First-principles data

r2SCAN run on KRbAl₂S₄ (space group #6) finished: volume = 30.6 Å³/atom
r2SCAN+SOC run on AgPdCuSn (space group #119) finished: volume = 16.2 Å³/atom
PBE0 run on tetragonal zircon BiVO4 (space group I41/amd), +0.8% uniaxial strain along [100] finished: volume = 14.3 Å³/atom; vs observed: unstrained BiVO4 (I41/amd): volume 14.63 Å³/atom (diffraction)
PBEsol run on NaIO₃ (space group #161) finished: volume = 15.3 Å³/atom; vs observed: NaIO3 (Pna21): volume 14.94 Å³/atom (diffraction)
LDA run on Li₂BaBiP (space group #107) finished: volume = 22.9 Å³/atom
PBEsol run on Mo₂C (space group #164) finished: volume = 12.3 Å³/atom
r2SCAN run on LuAuOS (space group Cmme) finished: volume = 17.1 Å³/atom
BEEF-vdW run on CuAgCoBr4 (space group I-4) finished: volume = 30.0 Å³/atom